DFT results

With sX-LDA, we obtain for SrMgYTaO6 in F-43m a calculated band gap Eg of 4.5 eV. With HSE06, we obtain for Ni5In2 in Cccm (biaxial ε∥ = +3%, (001) plane) a calculated band gap Eg of 0.0 eV. Calculations on CdGa4Sb4S in R3m (under uniaxial strain of +1.6% in the [11-20] direction) with HSE06 yield a calculated band gap Eg of 0.7 eV. With WC, we obtain for Cs2CuNiCl6 in P-3m1 a calculated band gap Eg of 0.0 eV. Calculations on SrCaFePbO6 in F-43m with r²SCAN yield a calculated band gap Eg of 0.0 eV. Calculations on Sc3Cu in Cmcm with r²SCAN yield a calculated band gap Eg of 0.0 eV. With BEEF-vdW, we obtain for Fe9Ge in C2/m (ISPIN = 1) a calculated band gap Eg of 0.0 eV. Calculations on NbIr2Co in Ama2 with r²SCAN yield a calculated band gap Eg of 0.0 eV. Calculations on MnBAsO in Pmc2_1 (at 3 GPa) with HSE12 yield a calculated band gap Eg of 0.0 eV. With HSE06, we obtain for VCrGaC in P3m1 (P3m1 order with 33% unlike pairs) a calculated band gap Eg of 0.0 eV. Calculations on MgCu2O3 in Cmmm with WC yield a calculated band gap Eg of 0.0 eV. When MgCu2O3 (Pmmn) is measured, the band gap is 1.0 eV. With HSE06+D3, we obtain for HSF in P2_12_12_1 a calculated band gap Eg of 3.5 eV. Calculations on MnIrO4 in P2/m with r²SCAN (remark: doubtful) yield a calculated band gap Eg of 0.0 eV. Calculations on RbCrSnSe4 in P1 (P1 order with 67% unlike pairs) with PBEsol (remark: doubtful: the gap is so narrow that the bands may be crossed or inverted) yield a calculated band gap Eg of 0.0 eV. With HSE06, we obtain for yttrium oxytelluride (Y2O2Te) in I4/mmm a calculated band gap Eg of 1.7 eV. With optPBE-vdW, we obtain for La3CuZrS7 in P6_3 (biaxial ε∥ = -2.4%, (10-10) plane) a calculated band gap Eg of 1.9 eV. With HSE06, we obtain for Cu5Al4 in I4/mmm (under uniaxial strain of -3% in the [100] direction) a calculated band gap Eg of 0.0 eV. With MS1, we obtain for WPt4SSe9 in P3m1 a calculated band gap Eg of 0.0 eV. Calculations on Rh4NiSi2 in R-3m with vdW-DF3-opt1 yield a calculated band gap Eg of 0.0 eV. Calculations on TlSrF3 in Pm-3m with HSE06 (remark: doubtful: two programs disagree under PBEsol) yield a calculated band gap Eg of 5.9 eV. Calculations on C6H8Br2N2Ni in P2/c (fixed C6H8Cl2N2Ni cell) with LDA yield a calculated band gap Eg of 0.5 eV. Calculations on GeSi5 in P-3m1 (under uniaxial strain of +2% in the [0001] direction) with GW (G₀W₀@PBEsol) yield a calculated band gap Eg of 0.7 eV. With r²SCAN+D4, we obtain for CH7N7O4 in Pc (biaxial ε∥ = +0.75%, (001) plane) a calculated band gap Eg of 2.7 eV. Calculations on Ti2PSb in P6_3/mmc (under uniaxial strain of +1% in the [11-20] direction) with HSE12s yield a calculated band gap Eg of 0.0 eV. With GW (G₀W₀@PBE), we obtain for Ba2TiSnO6 in P4/mmm a calculated band gap Eg of 3.4 eV. Calculations on SrPbSn2O6 in P42/mcm with DD-r²SCANH yield a calculated band gap Eg of 3.8 eV. Calculations on Sn9Si2C in P3m1 (under uniaxial strain of -1.6% in the [1-100] direction) with PBEsol yield a calculated band gap Eg of 0.0 eV. Calculations on CoAlCl6 in C2 with HSE06 yield a calculated band gap Eg of 3.4 eV. Calculations on calcium oxide (CaO) (under uniaxial strain of -1.2% in the [110] direction) with PBE0 yield a calculated band gap Eg of 6.0 eV. Experiment gives unstrained CaO (rocksalt, Fm-3m) a band gap of 6.9 eV. Calculations on MgCdZnHgTe4 in Pmm2 (under uniaxial strain of +1% in the [010] direction) with HSE12s yield a calculated band gap Eg of 1.5 eV. Calculations on ZrSnSe2Te2 in P-3m1 with optB88-vdW yield a calculated band gap Eg of 0.0 eV. With LDA, we obtain for TaNbS4 in P-6m2 a calculated band gap Eg of 0.0 eV.